Simulation summary

| compound | space group | system | theory | remark | result | experiment |
|---|---|---|---|---|---|---|
| Ni2P2O7 | C2/m | (110) surface, 5.0 Å film | vdW-DF-cx | not the ground state | max. atomic spin moment m_s 1.618 μ_B | - |
| Cs2AuCdO | P-1 | neutral Cd vacancy, 30-atom cell | hybrid DFT (HSE06) | - | density of states within about 0.4 eV of the Fermi energy 0.095 states/eV per atom | - |
| Sb2SeTe2 | P-1 | sheet, 1 layer | rev-vdW-DF2 | - | calculated direct band gap 0.866 eV | bulk Sb2SeTe2 (alloy, R-3m): band gap = 0.38 eV (4.2 K, infrared transmission) |
| Mg3AuAg2 | P4/mmm | (101) surface, 9.3 Å film | hybrid DFT (HSE06) | - | calculated energy band gap 0.00 eV | - |